A (1 1 0) slab of ordered Sn0.4Ge0.2Si0.4 (C2/m) (H-passivated thin film, t = 8.2 Å) was studied in HSEsol (remark: doubtful: this k-mesh is coarse for a metal), where its ionization potential equals 5.12 eV.
A (0 1 0) slab of MgGa2GeO6 (C2/c) (film thickness 10.4 Å) was studied in r²SCAN+D3(BJ), where its ionization potential equals 7.79 eV.
The (11-20) surface of InAl2P2Sb (P3m1) (8.1 Å film) was studied in DFT-LDA, where its ionization potential equals 5.14 eV.
A (0 1 0) slab of Sr5N2S2 (C2/m) (film thickness 7.3 Å) was studied in DFT (PBEsol), where its ionization potential equals 2.97 eV.
Within HSE06 hybrid DFT, an atomically thin sheet of ordered W0.5Mo0.5S2 is found to have an ionization potential of 6.23 eV.
Within HSE06 hybrid DFT, a (0 1 0) slab of ordered SnS0.5Te0.5 (Pmc2_1) (film thickness 9.2 Å) is found to have an ionization potential of 5.22 eV.
Within DFT (PBEsol), a (11-20) slab of InAl3PAs3 (P3m1) (film thickness 10.1 Å) is found to have an ionization potential of 5.27 eV.
A (1 0 0) slab of K2SnBr4 (C2/m) (film thickness 12.4 Å) was studied in HSE06 hybrid DFT, where its ionization potential equals 6.81 eV.
Within DFT (PBEsol), the (010) surface of Tl2Se3 (C2/c) (6.3 Å film) is found to have an ionization potential of 4.49 eV.
Within HSE06 hybrid DFT, a (11-20) slab of KRhSe2 (R3m) (film thickness 9.6 Å) is found to have an ionization potential of 3.97 eV.
A (1 0 0) slab of MgCdSSe (Pmn2_1) (film thickness 4.2 Å) was studied in r²SCAN+rVV10, where its ionization potential equals 6.49 eV.
A (1 1 0) slab of BeHgS2 (I-42d) (film thickness 5.8 Å) was studied in TASK, where its ionization potential equals 6.48 eV.
The (110) surface of K3NbSe2Te2 (Fmm2) (20.2 Å film) was studied in DFT (PBEsol), where its ionization potential equals 5.16 eV.
An atomically thin sheet of ordered ZrS1.5Se0.5 (Pmn2_1) (4L) was studied in mBEEF (remark: doubtful), where its ionization potential equals 6.69 eV. As measured, ZrS1.5Se0.5 (alloy, P-3m1) has an ionisation energy of 6.74 eV ((001) face, photoemission threshold).
The In_{Al} defect in a sheet of AlAsSiS (1 of 12 replaced) was studied in r²SCAN+D3(BJ)-ATM (remark: doubtful), where its ionization potential equals 6.03 eV.
A (1 1 0) slab of Ag2PbBr4 (C2/m) (film thickness 12.7 Å) was studied in WC, where its ionization potential equals 6.27 eV.
Within HSE06 hybrid DFT, the (100) surface of Rb2TiCl4Br2 (I4/mmm) (14.3 Å film) is found to have an ionization potential of 7.55 eV.
Within optB88-vdW, the (010) surface of YAlN2 (Pna21) (10.5 Å film) is found to have an ionization potential of 3.95 eV.
A (0 1 0) slab of Cs2BaI4 (C2/m) (film thickness 10.2 Å) was studied in r2SCAN meta-GGA, where its ionization potential equals 5.86 eV.
A (11-20) slab of ordered Rb0.8K0.2H (R-3m) (film thickness 6.2 Å) was studied in r2SCAN meta-GGA, where its ionization potential equals 3.33 eV.
The V_{Hf}⁰ defect in a sheet of ordered Hf0.5Zr0.5S2 (periodic cell with 24 atoms) was studied in r2SCAN meta-GGA, where its ionization potential equals 6.60 eV.
A (1 0 0) slab of AgSbS2 (Pnma) (film thickness 12.4 Å) was studied in optPBE-vdW, where its ionization potential equals 5.68 eV.
Within HSE06 hybrid DFT, a (0 1 0) slab of TiWO5 (Cm) (film thickness 9.4 Å) is found to have an ionization potential of 7.59 eV.
Within r2SCAN meta-GGA, a (0 1 0) slab of K2MgH3F (Immm) (film thickness 10.1 Å) is found to have an ionization potential of 3.74 eV.
Within r²SCAN+D4, a (11-20) slab of MgCd2STe2 (P3m1) (film thickness 6.6 Å) is found to have an ionization potential of 5.83 eV.
Within HSE06 hybrid DFT, a (0 1 0) slab of double perovskite MgLa2RhO6 (film thickness 11.2 Å) (remark: doubtful: this k-mesh is coarse for a metal) is found to have an ionization potential of 6.16 eV.
Within r2SCAN meta-GGA, a (0 1 0) slab of Cs2AgCuO4 (Amm2) (film thickness 5.2 Å) is found to have an ionization potential of 3.24 eV.
An atomically thin sheet of HBiSe2O6 (Cc) (1 layer thick) was studied in DFT-LDA (remark: doubtful), where its ionization potential equals 6.48 eV.
An atomically thin sheet of Hf2ZrS3Se3 (P31m) (3L) was studied in mTASK (remark: doubtful), where its ionization potential equals 6.26 eV.
Within DFT-LDA, a (11-20) slab of CdHg3Se2Te2 (R3m) (film thickness 8.9 Å) is found to have an ionization potential of 5.32 eV.
Within HISS, a (11-20) slab of PbMn2Cl6 (P-31m) (film thickness 9.7 Å) is found to have an ionization potential of 7.83 eV.
A (0 1 0) slab of KTlCdSnTe4 (I222) (film thickness 4.2 Å) was studied in DFT (PBEsol), where its ionization potential equals 5.29 eV.